Calculated properties

diffusion Monte Carlo on cohesion (with LDA's fixed nodes, against r2SCAN) gives CsBaPS4 (Pnma) a diffusion Monte Carlo correction to the cohesive energy of 0.01 eV atom⁻¹. r2SCAN+rVV10 predicts that In2BiSb (I-42d) has a magnetic moment of 0.0 μ_B/atom. DFT-r2SCAN predicts that ZrTiW4 (F-43m) has a bulk modulus of 224 GPa. DFT-r2SCAN predicts that a (11-20) slab of LiNbO3-type LiUO3 has a surface formation energy of 1.1 J/m². DFT-HSE06 gives monoclinic lithium zirconate (C2/c) a computed band gap of 5.6 eV. Experiment gives Li2ZrO3 (C2/c) a smallest direct gap of 5.5 eV (powder, UV-vis diffuse reflectance). r2SCAN+U predicts that grattarolaite (Fe3O3(PO4)) has a modulus of rigidity of 54 GPa and a tensile modulus of 145 GPa. r2SCAN+rVV10 predicts that bayerite (aluminum hydroxide) has a theoretical density of 2.59 g/cm3, an energy above the convex hull of competing phases of 15 meV atom⁻¹ and a cohesive energy of 4.67 eV atom⁻¹. Measurements on Al(OH)3 (gibbsite, P21/c) find a density of 2.4 g/cm³ (average for mineral). DFT-r2SCAN predicts that a (0 1 0) slab of Mn3Ga2Al (Cmmm) has a surface formation energy of 1.3 J/m². DFT-HSE06 predicts that Sc3AlO6 (Ia-3) has a computed band gap of 4.8 eV. DFT-r2SCAN predicts that a (10-12) slab of Na2BaMg(PO4)2 (P-3) has a surface formation energy of 0.9 J/m². DFT-r2SCAN predicts that CuZn2GaTe4 (I-4) has a modulus of rigidity of 27 GPa and a tensile modulus of 68 GPa. derived from diffusion Monte Carlo on cohesion (with LDA's fixed nodes) and from the RPA on formation and cohesion (on r2SCAN's orbitals) gives Mg3Se2S (Cc) an amount by which the random phase approximation underestimates the cohesive energy of 0.19 eV atom⁻¹. DFT-PBEsol gives B1 scandium antimonide a formation energy per atom of -1.0 eV atom⁻¹. In experiments on ScSb (Fm-3m), the formation enthalpy is -224 kJ/mol, or -1.161 eV/atom (298 K, direct synthesis calorimetry). DFT-r2SCAN predicts that a (1 0 1) slab of MnCo2Ga4 (P4/mmm) has a vacuum work function of 4.3 eV. DFT-r2SCAN predicts that YSc2O4 (Pm) has a formation energy per atom of -3.6 eV atom⁻¹. DFT-HSE06 predicts that BaSc2Te4 (Pnma) has a computed smallest direct band-gap energy Eg,dir of 1.04 eV and a computed energy gap including spin-orbit interaction of 0.78 eV. DFT-r2SCAN predicts that the (110) surface of Ti2CrRh (Fm-3m) has a surface formation energy of 2.1 J/m². the RPA on formation and cohesion (on r2SCAN's orbitals) gives InAl(BO3)2 (R-3) a cohesive energy in the random-phase approximation of 5.84 eV atom⁻¹. DFT-r2SCAN predicts that Zr3Zn (Pm-3m) has a theoretical density of 6.87 g/cm3, an energy above the convex hull of competing phases of 35 meV atom⁻¹, a cohesive energy of 4.76 eV atom⁻¹ and a DOS(EF) of 0.72 per eV per atom. DFT-r2SCAN gives Ni5In (P6/mmm) a cell volume per atom of 13 Å^3/atom. AFQMC on cohesion (with the RPA's size correction) predicts that K2NaAs (P63/mmc) has an AFQMC cohesive energy of 1.89 eV atom⁻¹ and a correlation share of E_coh of 53.7 %. DFT-r2SCAN predicts that the (010) surface of Li2ZnGeO4 (Pc) has an IP of 6.5 eV. HSEsol gives Na2SiTe4 (P21/c) a computed smallest direct band-gap energy Eg,dir of 1.67 eV, a theoretical density of 4.34 g/cm3 and an energy above the convex hull of competing phases of 35 meV atom⁻¹. DFT-r2SCAN gives a (1 1 1) slab of Mg2RuO4 (P4122) a surface formation energy of 1.8 J/m².